DFT results

compound & symmetry & case & experiment & theory & remark & result \\
\hline
InGa$_{4}$P$_{5}$ & R3m & - & - & PET-OMat-S (machine-learned potential) & - & lowest zone-center optical phonon frequency (negative if imaginary) 47.15 1/cm \\
Ba$_{4}$Tl$_{3}$InSb$_{4}$ & Cm & - & - & r²SCAN & - & directional harmonic mean hole mass ⟨1/m$_{h}$*⟩⁻¹ 0.424 m_0; Hill-averaged shear modulus G$_{H}$ 16.98 GPa; Hill-averaged Young's modulus 42.73 GPa; highest Γ-point phonon frequency of the simulation cell 128.1 1/cm; E$_{mix}$ (ref. BaTlSb and BaInSb, both P63mc) 2.078 meV atom⁻¹; isotropic Poisson ratio (VRH) 0.259 \\
CdZn$_{2}$SSe$_{2}$ & Imm2 & - & - & GGA-PBEsol & without LO-TO splitting & highest phonon wavenumber at q = 0 (without LO–TO splitting) 284 1/cm \\
Ba$_{2}$SrPbS$_{4}$ & P2/m & - & - & RS-DDH+SOC & - & computed band gap 3.12 eV \\
Ti$_{3}$S & R$\bar{3}$c & - & - & DFT-LDA & - & mean density of states in a window of roughly ±0.2 eV centred on E$_{F}$ 1.030 states/eV per atom \\
Mo2PtRh & P4/mmm & - & - & PET-MAD-S 1.6 (machine-learned potential) & - & volume per atom 14.8 Å³/atom \\
Ca$_{3}$Mg$_{2}$Cu$_{2}$P$_{4}$ & P$\bar{3}$m1 & - & - & r²SCAN & - & elastic constant C$_{13}$ 32.65 GPa; elastic constant C$_{33}$ 108.8 GPa; elastic constant C$_{44}$ 47.42 GPa; isotropic Poisson ratio (VRH) 0.208; longitudinal sound velocity v$_{l}$ (polycrystalline) 6.566 km s⁻¹; v$_{t}$ (polycrystal) 3.987 km s⁻¹ \\
Hf$_{8}$Fe$_{3}$Ni & P422 & - & - & optB88-vdW & - & enthalpy of formation -0.27 eV atom⁻¹ \\
Al$_{3}$GaSb$_{2}$Bi$_{2}$ & Fmm2 & uniaxial strain ε = -2% along [010] & - & CAM-B3LYP+SOC & - & volume per atom 30.1 Å³/atom \\
CoNi3Cu2 & P2/m & - & - & AM05 & - & mean density of states in a window of roughly ±0.2 eV centred on E$_{F}$ 1.139 states/eV per atom; spin polarization P close to the Fermi level -65.66 %; highest spin magnetic moment among all atomic sites 1.666 μ_B \\
B2 VRu & - & - & - & TM & - & mean density of states in a window of roughly ±0.2 eV centred on E$_{F}$ 1.587 states/eV per atom; ⟨v$_{F}$⟩ 3.018 10⁵ m/s \\
Si$_{2}$SnGe & Cc & uniaxial [001] strain of +2%, laterally clamped & - & DFT-LDA & - & E$_{strained}$ − E$_{unstrained}$ 4.216 meV atom⁻¹; applied uniaxial stress (σ > 0 for tension) 2.896 GPa \\
SrCaLaTaO6 & Cm & - & - & GGA-PBEsol & without LO-TO splitting & highest phonon wavenumber at q = 0 (without LO–TO splitting) 764 1/cm \\
TiRhGa & P63/mmc & - & - & GGA-PBEsol & - & mean density of states in a window of roughly ±0.2 eV centred on E$_{F}$ 0.591 states/eV per atom; Hill-averaged shear modulus G$_{H}$ 61.05 GPa; Hill-averaged Young's modulus 164.9 GPa; elastic constant C$_{11}$ 315.8 GPa; elastic constant C$_{12}$ 166.9 GPa; elastic constant C$_{13}$ 93.05 GPa \\
MoNiCuAl & F$\bar{4}$3m & using the TiNiCuAl cell parameters & - & DFT-LDA & - & magnetic moment per atom 0.00 Bohr magnetons per atom \\
Mg$_{3}$Cd$_{2}$HgTe$_{6}$ & P3m1 & - & - & GGA-PBEsol & doubtful & mean phonon thermal conductivity κ$_{ph}$ at a temperature of 300 K 2.332 W/mK; phonon thermal conductivity along the c-axis at room temperature 1.381 W/mK; average lattice thermal conductivity of the isotopically pure crystal at room temperature 2.367 W/mK \\
half-Heusler CoNbSb & F$\bar{4}$3m & using the CoZnSb cell parameters & - & r²SCAN & - & spin polarization P close to the Fermi level 69.64 %; highest spin magnetic moment among all atomic sites 0.563 μ_B \\
1T-SiTe$_{2}$ & - & uniaxial strain ε = +1% along [11$\bar{2}$0] & - & optB88-vdW & - & lowest zone-center optical phonon frequency (negative if imaginary) 79.12 1/cm \\
MgGeTe$_{2}$ & R$\bar{3}$m & - & - & AM05 & doubtful: the gap is so narrow that the bands may be inverted & directional harmonic mean hole mass ⟨1/m$_{h}$*⟩⁻¹ 0.720 m_0 \\
Zn$_{3}$SeTe$_{2}$ & P3m1 & - & - & GGA-PBEsol & - & lowest zone-center optical phonon frequency (negative if imaginary) 38.23 1/cm \\
LaCuAs & P$\bar{6}$m2 & - & - & GGA-PBEsol & - & mean density of states in a window of roughly ±0.2 eV centred on E$_{F}$ 0.871 states/eV per atom; ⟨v$_{F}$⟩ 2.790 10⁵ m/s; Hill-averaged shear modulus G$_{H}$ 61.75 GPa; Hill-averaged Young's modulus 152.1 GPa; Drude ħω_p (rms average over x, y and z) 3.416 eV; Drude plasma frequency for light polarized in the basal plane 3.631 eV \\
Fr$_{6}$Te$_{2}$SeS & P3 & - & - & r²SCAN & - & a-axis lattice constant 9.794 Å; c-axis length 6.074 Å; D$_{calc}$ 5.608 g/cc; mean NN distance 3.432 Å \\
Ca2IrPtN2 & Pmmm & - & - & GGA-PBEsol & without LO-TO splitting & highest phonon wavenumber at q = 0 (without LO–TO splitting) 924 1/cm \\
AgAlS2 & Pna21 & at 2 GPa & AgAlS2 (P3m1) at ambient pressure: volume 18.14 Å³/atom (diffraction) & GGA-PBEsol & - & volume per atom 20.2 Å³/atom \\